Simulation summary

chromium mononitride (CrN) (space group P6_3/mmc), uniaxially strained by -2% along [1-100] | DFT-PBEsol | atomic volume 7.7 Å³/atom [experiment: unstrained CrN (Fm-3m): volume = 8.92 Å³/atom (diffraction)]
ZnBiAlSeTe3 (space group P1) | AK13 | m_e* 0.41 m_0
MoCoGaC (space group P-3m1) | PET-OMat-S (machine-learned potential) | modulus of rigidity (Hill average) 80.08 GPa | E_VRH 208.6 GPa | elastic tensor component C11 268.9 GPa | elastic tensor component C12 96.35 GPa | elastic tensor component C13 150.1 GPa | elastic tensor component C33 264.4 GPa
C20H10F8O4 (space group P-1) | r2SCAN+D3(BJ) | hole conductivity effective mass (directional harmonic mean) 2.963 m_0
Pb4SSe2Te (space group I-42m) | LAK | calculated band gap E_g 0.73 eV
GdCuSi (space group P4/nmm) | DFT-r2SCAN | ΔE_f -0.63 eV atom⁻¹
C10H12Br2CuN4O2 (space group P-1), at 2 GPa | r2SCAN+D3(BJ) | atomic volume 9.5 Å³/atom [experiment: C10H12Br2CuN4O2 (P-1) at ambient pressure: volume = 10.84 Å³/atom (123 K, diffraction)]
ScInGaCoO6 (space group R3) | PBE0 | calculated lowest direct bandgap 5.346 eV
Au3BiTe4 (space group I4/mmm) | DFT-PBEsol (remark: doubtful) | density of electronic states g(E) within roughly 0.2 eV on either side of the Fermi level 0.536 states/eV per atom
TaCu (space group Pm-3m) | SG4 | atomic volume 14.7 Å³/atom
CoPt3 (space group P4/nmm) | DFT-PBEsol | atomic volume 14.0 Å³/atom [experiment: CoPt3 (Pm-3m): volume = 14.06 Å³/atom (diffraction)]
LaH2Cl (space group R-3m) | PET-OMAD-S+D3(BJ) (machine-learned potential) | elastic tensor component C44 11.77 GPa | ν (Hill average) 0.309
VS3 (space group Cmcm) | HSE06+D3(BJ) (remark: not the ground state; doubtful: a missing or small moment may come from starting with too little spin, or none) | atomic volume 16.1 Å³/atom
Mn2Ga3 (space group P-3m1) | PET-OMat-S (machine-learned potential) | compression modulus 88 GPa
NiCu3Al (space group I4mm), 5 GPa | DFT-r2SCAN | ΔV/V -2.843 %
Cs3MoO3H3 (space group R3), uniaxially strained by +1% along [1-100] | DFT-PBEsol | atomic volume 19.8 Å³/atom